## Al$_7$P$_4$Sb$_3$ [R3m, no. 160]
DFT-PBEsol results
remark: without LO-TO splitting
highest Γ-point phonon frequency: 443 cm^-1

## sodium cadmium aluminum sulfide NaCd$_2$AlS$_4$ [I-42m, no. 121]
r2SCAN+rVV10+SOC results
calculated E$_g$ (direct): 2.533 eV

## Fr2LuAgI5Br [I4mm]
DFT-PBEsol results
E$_{form}$: -1.41 eV per atom

## CdPb$_2$S$_2$Se [Cm, no. 8], +1% biaxial strain in the (001) plane
DFT-PBEsol results
remark: doubtful
⟨ε$_∞$⟩: 14.00
isotropically averaged refractive index n(λ → ∞): 3.742

## Cd-Nb-Pt compound CdNbPt$_2$ [P4/mmm, no. 123]
PBEsol+DMFT results
long-time d-shell moment in the paramagnet (maximum over sites): 0.118 μB
largest unscreened (instantaneous) d-shell local moment: 1.725 μB
quasiparticle mass enhancement factor m*/m$_b$: 1.072

## bismuth oxyselenide (Bi$_2$O$_2$Se) [I4/mmm, no. 139], +3% biaxial strain in the (110) plane, other dimensions held
PBEsol+D3 results
total energy per atom referenced to zero strain: 18.92 meV atom⁻¹
⟨σ$_∥$⟩ (tension positive): 5.041 GPa

## SrCl4 [P-1]
DFT-PBEsol results
lowest optical phonon frequency at Γ (imaginary shown as negative): 38.89 cm^-1
⟨ε$_∞$⟩: 3.554
isotropically averaged refractive index n(λ → ∞): 1.885

## Hf-In-Pt compound HfIn$_2$Pt$_2$ [C2/m, no. 12]
HSEsol results
calculated E$_g$: 0.00 eV

## Fe-Ga-Al compound Fe$_3$GaAl$_2$ [P4/mmm, no. 123], -3.6% biaxial strain in the (001) plane, other dimensions held
DFT-PBEsol results
⟨d$_{NN}$⟩: 2.402 Å
shortest Ga–neighbor distance in the first coordination shell: 2.406 Å
longest center-to-vertex distance in the Ga coordination polyhedron: 2.406 Å

## Ba-Rh compound BaRh [P6$_3$/mmc, no. 194]
optB86b-vdW results
remark: doubtful: it includes the strain energy of another functional's geometry
E$_{form}$: -0.16 eV per atom

## Pt-Rh-Al compound Pt$_2$RhAl [P4/mmm, no. 123]
r2SCAN+rVV10 results
average DOS within approximately ±0.2 eV of the Fermi level: 0.614 states/eV per atom
mean Fermi speed: 5.286 10⁵ m/s

## La2Cu4Zn3Hg [C222]
DFT-PBEsol results
ρ: 8.445 g/cm³
⟨d$_{NN}$⟩: 2.598 Å
lattice constant a: 5.708 Å
lattice parameter b: 10.96 Å
lattice constant c: 5.839 Å
avg. distance from Zn to its 4 NNs: 2.525 Å

## GOS (Gd$_2$O$_2$S) [P-3m1, no. 164], on the lattice of Er2O2S
HISS results
total magnetic moment per atom: 2.80 μ_B/atom

## CaSiTeO6 [P-6c2], +1.5% uniaxial strain along [0001]
HLE16 results
⟨ε$_∞$⟩: 3.025
isotropically averaged refractive index n(λ → ∞): 1.739
birefringence (n$_e$ − n$_o$): -0.182

## potassium lead iodide K$_2$PbI$_4$ [C2/m, no. 12]
PET-OMat-S (machine-learned potential) results
atomic volume: 46.3 A^3/atom

## CuC$_4$N$_3$ [Ima2, no. 46]
HSE06+D3 results
calculated E$_g$ (direct): 4.187 eV

## rock salt strontium selenide [Fm-3m, no. 225]
DFT-r2SCAN results
lattice constant a: 6.278 Å
ρ: 4.473 g/cm³
⟨d$_{NN}$⟩: 3.139 Å
avg. distance from Se to its 6 NNs: 3.139 Å
measured: a = 6.24 Å (NaCl type), density 4.54 g/cm³

## lanthanum manganese silicide LaMnSi [P4/nmm, no. 129], on the lattice of LaMnGe
PBEsol+SOC results
calculated E$_g$: 0.00 eV

## BaCaAu2 [P4/mmm]
PET-OMat-S (machine-learned potential) results
lowest optical phonon frequency at Γ (imaginary shown as negative): 49.11 cm^-1

## thallium copper oxide TlCu$_3$O$_2$ [P2, no. 3]
DFT-PBEsol results
bulk modulus K: 62 GPa

## manganese zinc chloride MnZnCl$_2$ [C2/m, no. 12], on the lattice of MnHgCl2
DFT-PBEsol results
highest Γ-point phonon frequency of the simulation cell: 256.3 cm^-1
maximum site-projected spin moment: 4.390 μB

## Ta5W [P-3m1], at 16 GPa
EAM (force field) results
remark: without LO-TO splitting
highest Γ-point phonon frequency: 183 cm^-1

## Ru-Ir compound Ru$_7$Ir [Cmm2, no. 35]
HISS results
calculated E$_g$: 0.00 eV

## lanthanum lutetium cobalt silicide LaLuCo$_2$Si$_2$ [Imma, no. 74]
DFT-PBEsol results
atomic volume: 17.7 A^3/atom

## potassium lead bromide K$_2$PbBr$_4$ [C2/m, no. 12]
DFT-r2SCAN results
lowest optical phonon frequency at Γ (imaginary shown as negative): 41.72 cm^-1

## silver gold selenide Ag$_3$AuSe$_2$ [R-3m, no. 166]
DFT-r2SCAN results
m$_h$* (harmonic average over directions): 0.629 m₀

## Ca2HfZrSb4 [P2/m]
PET-OMat-S (machine-learned potential) results
bulk modulus K: 56 GPa

## hexagonal close-packed palladium
DFT-PBEsol results
remark: doubtful
mean Fermi speed: 2.317 10⁵ m/s

## HfSiCSn [R3m]
TM results
atomic volume: 18.3 A^3/atom

## Sr$_6$S$_5$Se [C2/m, no. 12], +1.5% biaxial strain in the (001) plane
r2SCAN+D3(BJ)-ATM results
atomic volume: 28.2 A^3/atom

## Ta-Nb-W-Cu compound Ta$_3$NbW$_2$Cu$_2$ [Pmm2, no. 25]
OFR2 results
average DOS within approximately ±0.2 eV of the Fermi level: 0.870 states/eV per atom

## molybdenum (Mo)
DFT-r2SCAN results
average DOS within approximately ±0.4 eV of the Fermi level: 0.593 states/eV per atom
arithmetic mean of the Voigt and Reuss shear moduli: 126.6 GPa
VRH-averaged elastic modulus E: 329.0 GPa
elastic constant C$_{11}$: 492.3 GPa
elastic constant C$_{12}$: 163.4 GPa
elastic constant C$_{44}$: 106.2 GPa
measured: shear modulus 117 GPa (297 K), Young's modulus 325 GPa (bcc), C11 460 GPa (bcc, single crystal, 298 K), C12 163 GPa (body-centered cubic, quoted earlier experiment), C44 110 GPa (bcc, single crystal, 298 K)